DFT results

We ran PBEsol on a sheet of VSnS4 (-1% uniaxial strain in its plane, at right angles to a shortest lattice vector) and found that its average DOS within approximately ±0.2 eV of the Fermi level is 0.418 states/eV per atom, its DOS spin polarization near EF is 53.10 %, its highest spin magnetic moment among all atomic sites is 0.704 μ_B, its elastic strain energy is 0.787 meV/atom and its in-plane uniaxial stress (+ tensile, − compressive) is -0.732 N/m.
We ran PBE on cubic AgCuCoSn (F4̄3m, #216) (at 2.5 GPa) and found that its average DOS within approximately ±0.2 eV of the Fermi level is 0.666 states/eV per atom, its average vF is 4.665 10⁵ m/s and its DOS spin polarization near EF is -31.65 %.
We ran WC on Pd2Au3Ag (C2/m) (+1% biaxial strain in the (001) plane) and found that its average DOS within approximately ±0.2 eV of the Fermi level is 0.355 states/eV per atom.
When orthorhombic WMoRuCo (Pmmm, #47) (on the lattice of NbMoRuCo) is calculated with PBE, the average DOS within approximately ±0.2 eV of the Fermi level is 0.850 states/eV per atom, the average vF is 4.973 10⁵ m/s and the highest spin magnetic moment among all atomic sites is 0.001 μ_B.
We ran rev-vdW-DF2 on orthorhombic NbNBr (Pmn2₁, #31) (+1.5% uniaxial strain along [100], other dimensions held) and found that its average DOS within approximately ±0.2 eV of the Fermi level is 0.474 states/eV per atom, its elastic strain energy is 2.109 meV/atom and its uniaxial tensile stress (negative in compression) is 2.116 GPa.
We ran LDA on orthorhombic ZrTi₂NiSi₄ (Pmm2, #25) and found that its average DOS within approximately ±0.2 eV of the Fermi level is 0.650 states/eV per atom.
We ran PBE on ZrTaSi2 (P21/m) (-2.4% uniaxial strain along [001]) and found that its average DOS within approximately ±0.2 eV of the Fermi level is 0.456 states/eV per atom, its elastic strain energy is 5.500 meV/atom and its uniaxial tensile stress (negative in compression) is -4.571 GPa.
When tetragonal Ag₂Cu₂Al (I4mm, #107) (-2.4% biaxial strain in the (001) plane, other dimensions held) is calculated with PBEsol, the average DOS within approximately ±0.2 eV of the Fermi level is 0.254 states/eV per atom, the elastic strain energy is 14.71 meV/atom and the mean in-plane stress σ∥ (positive = tensile) is -7.220 GPa.
When rhombohedral PtPd₃ (R3̄m, #166) is calculated with PBEsol, the average DOS within approximately ±0.2 eV of the Fermi level is 1.967 states/eV per atom and the average vF is 3.043 10⁵ m/s.
Experimentally, Ti (P63/mmc) has a plasma energy of 2.52 eV (Drude fit by eye to infrared optical constants). We ran LDA on Ti (Fm-3m) and found that its average DOS within approximately ±0.2 eV of the Fermi level is 1.593 states/eV per atom, its average vF is 3.771 10⁵ m/s, its direction-averaged ωp is 6.393 eV, its direction-averaged ρλ is 4.927 10⁻¹⁶ Ω m² and its ΔE vs. HCP is 50.87 meV/atom.
We ran PBE on tetragonal B₃SbP₄ (P4̄m2, #115) (on the lattice of B3AlP4) and found that its average DOS within approximately ±0.2 eV of the Fermi level is 0.379 states/eV per atom.
When tetragonal RbLaIrO₄ (I4mm, #107) (-1% biaxial strain in the (100) plane) is calculated with PBE, the average DOS within approximately ±0.2 eV of the Fermi level is 0.523 states/eV per atom, the elastic strain energy is 0.198 meV/atom and the mean in-plane stress σ∥ (positive = tensile) is -1.351 GPa.
When hexagonal Rb₂CdHfTe₄ (P6̄m2, #187) is calculated with LDA (remark: doubtful), the average DOS within approximately ±0.2 eV of the Fermi level is 0.652 states/eV per atom.
When a 2D slab of HfPtS₂Te₂ is calculated with PBE (remark: doubtful), the average DOS within approximately ±0.2 eV of the Fermi level is 0.271 states/eV per atom.
When hexagonal Mg₃Ir (P6₃/mmc, #194) (+4.5% biaxial strain in the (0001) plane) is calculated with PBEsol, the average DOS within approximately ±0.2 eV of the Fermi level is 0.384 states/eV per atom, the elastic strain energy is 41.86 meV/atom and the mean in-plane stress σ∥ (positive = tensile) is 7.364 GPa.
Experiment gives MnP (Pnma) an ordered moment of 1.3 μB (for Mn). When MnP (P63/mmc) is calculated with PBEsol, the average DOS within approximately ±0.2 eV of the Fermi level is 0.830 states/eV per atom, the average vF is 3.170 10⁵ m/s, the DOS spin polarization near EF is -20.00 % and the highest spin magnetic moment among all atomic sites is 1.928 μ_B.
We ran PBE on hexagonal ZrN (P6₃/mmc, #194) (-1.5% biaxial strain in the (0001) plane) and found that its average DOS within approximately ±0.2 eV of the Fermi level is 0.289 states/eV per atom, its elastic strain energy is 10.02 meV/atom and its mean in-plane stress σ∥ (positive = tensile) is -8.711 GPa.
We ran PBE on Sr2RuNbO6 (I4/m) (-0.8% biaxial strain in the (001) plane) and found that its average DOS within approximately ±0.2 eV of the Fermi level is 0.315 states/eV per atom, its DOS spin polarization near EF is -83.15 % and its highest spin magnetic moment among all atomic sites is 0.794 μ_B.
We ran optB86b-vdW on trigonal Ge₅Sn (P3m1, #156) and found that its average DOS within approximately ±0.2 eV of the Fermi level is 0.053 states/eV per atom.
When HfTiN2 (P4/mmm) (at 5 GPa) is calculated with WC, the average DOS within approximately ±0.2 eV of the Fermi level is 0.383 states/eV per atom and the average vF is 7.802 10⁵ m/s.
We ran PBEsol on SrCaRu2O6 (I-42m) (-2.4% biaxial strain in the (001) plane, other dimensions held) and found that its average DOS within approximately ±0.2 eV of the Fermi level is 0.561 states/eV per atom, its DOS spin polarization near EF is -15.38 %, its highest spin magnetic moment among all atomic sites is 0.795 μ_B, its elastic strain energy is 18.75 meV/atom and its mean in-plane stress σ∥ (positive = tensile) is -11.05 GPa.
We ran RPBE on Hf2Ti3N5 (R-3m) and found that its average DOS within approximately ±0.2 eV of the Fermi level is 0.415 states/eV per atom.
When monoclinic Sn₄PbGe₃ (Pm, #6) (+2.25% shear strain between [010] and [001]) is calculated with PBE+D3(BJ), the average DOS within approximately ±0.2 eV of the Fermi level is 0.097 states/eV per atom.
When a sheet of NbMoS4 (+2% uniaxial strain in its plane, at right angles to a shortest lattice vector) is calculated with PW91, the average DOS within approximately ±0.2 eV of the Fermi level is 0.487 states/eV per atom, the elastic strain energy is 3.806 meV/atom and the in-plane uniaxial stress (+ tensile, − compressive) is 2.056 N/m.